Computed values

1. K3AuO (Pm-3m), at 3 GPa: r2SCAN cell volume per atom 25.7 Å3/atom [lab value: K3AuO (Pm-3m) at ambient pressure: volume 28.78 Å³/atom (diffraction)]
2. B1 BrK, under an applied pressure of 6 GPa: PBE Voigt–Reuss–Hill shear modulus 11.07 GPa, aggregate Young's modulus Y (VRH) 30.33 GPa, C11 94.14 GPa, C12 11.40 GPa, C44 2.54 GPa [lab value: BrK (Fm-3m) at ambient pressure: shear modulus 7.8 GPa (polycrystal, 298 K), Young's modulus 27.4 GPa, C12 5.8 GPa (adiabatic); BrK (NaCl structure, Fm-3m) at ambient pressure: C44 5.2 GPa (single crystal, 77 K, adiabatic); BrK (NaCl type, Fm-3m) at ambient pressure: C11 34.68 GPa (single crystal, 298 K, adiabatic)]
3. tetragonal HfO₄Si (I4₁/amd, no. 141), under an applied pressure of 6 GPa: WC (remark: doubtful) electron effective mass 2.70 m₀
4. tetragonal CHfNTa (P4/mmm, no. 123): PBEsol electrical resistivity at 300 K 15.3 uOhm cm
5. rhombohedral CdPb₃S₄ (R3̄m, no. 166): PBEsol C13 51.35 GPa, C33 92.89 GPa, C44 35.70 GPa, Hill-averaged Poisson ratio 0.320, longitudinal acoustic velocity (polycrystalline average) 3.692 km s⁻¹, polycrystalline transverse sound velocity 1.898 km s⁻¹
6. cubic BaCd (Pm3̄m, no. 221): revPBE+D3(BJ) near-Fermi-level density of states (DOS, window half-width ≈ 0.2 eV) 0.726 states/eV per atom, average vF 6.174 10⁵ m/s
7. tetragonal Al₂AsSb (P4̄m2, no. 115): PET-OMat-S (machine-learned potential) K0 57 GPa
8. cubic AgBiMg (F4̄3m, no. 216): r2SCAN near-Fermi-level density of states (DOS, window half-width ≈ 0.2 eV) 0.179 states/eV per atom, average vF 8.270 10⁵ m/s
9. rock-salt MgS (Fm-3m), -3% uniaxial strain along [110]: PBE cell volume per atom 17.5 Å3/atom [lab value: unstrained MgS (Fm-3m): volume 17.61 Å³/atom (diffraction)]
10. Nb3Sb (Pm-3n): PBEsol (remark: doubtful) near-Fermi-level density of states (DOS, window half-width ≈ 0.2 eV) 0.482 states/eV per atom
11. tetragonal O₂Ru (P4₂/mnm, no. 136), (001)-plane biaxial strain: +2%: PBEsol a 4.555 Å, c lattice constant 3.044 Å, density ρ 6.997 g/cm³, mean nearest-neighbor separation 1.958 Å, shortest Ru–neighbor distance in the first coordination shell 1.958 Å, distance from ruthenium to the furthest atom in its first coordination sphere 1.978 Å [lab value: unstrained O2Ru (tetragonal, P42/mnm): a = 4.51, c = 3.11 Å, density 6.97 g/cm³ (relative density)]
12. trigonal AlBaGeH (P3m1, no. 156), (0001)-plane biaxial strain: -1%: BLYP (remark: doubtful) hole conductivity effective mass (directional harmonic mean) 0.185 m₀
13. fcc Ti: PBEsol (remark: doubtful) electrical resistivity at 300 K 36.1 uOhm cm [lab value: Ti (phase not stated): resistivity 42 μΩ cm (273 K, bulk metal)]
14. cubic Laves phase Ir₂Sr: r2SCAN near-Fermi-level density of states (DOS, window half-width ≈ 0.2 eV) 0.954 states/eV per atom
15. α-Zr (P63/mmc): r2SCAN near-Fermi-level density of states (DOS, window half-width ≈ 0.2 eV) 0.828 states/eV per atom, average vF 3.821 10⁵ m/s
16. trigonal BeMgSe₂ (P3m1, no. 156): PBEsol enthalpy of formation -0.91 eV atom⁻¹